First-principles data

## α-strontium monoaluminate
hybrid DFT (HSE06) results
calculated smallest direct gap: 6.02 eV
experiment: band gap 6.5 eV

## CsBiGeS4 (P21/c)
r²SCAN+D4 results
mean atomic volume: 29 Å3/atom
experiment: volume 28.72 Å³/atom (153 K, diffraction)

## trizinc diarsenide (P4_2/nmc)
revPBE+D3 results
formation energy per atom: 0.0 eV/atom
experiment: formation enthalpy -136 kJ/mol, or -0.282 eV/atom

## reedmergnerite (NaSi3BO8)
BEEF-vdW results
K_0: 76 GPa
experiment: bulk modulus 68.7 GPa (triclinic feldspar, B ordered in T1o, high-pressure powder X-ray diffraction)

## magnesium aluminium oxide spinel
vdW-DF3-opt2 results
formation energy per atom: -3.2 eV/atom
experiment: formation enthalpy -3.4053 eV/atom (spinel)

## CuCdSe2O6 (P2_1/c)
vdW-DF2 results
local spin moment on Cu: 0.59 μ_B

## strontianite (strontium carbonate) (Pnma)
MS2 results
calculated smallest direct gap: 5.06 eV

## CsCl-type TlI (Pm-3m)
optB88-vdW results
formation energy per atom: -0.7 eV/atom
experiment: TlI (II, Cmcm): formation enthalpy -124 kJ/mol (298 K)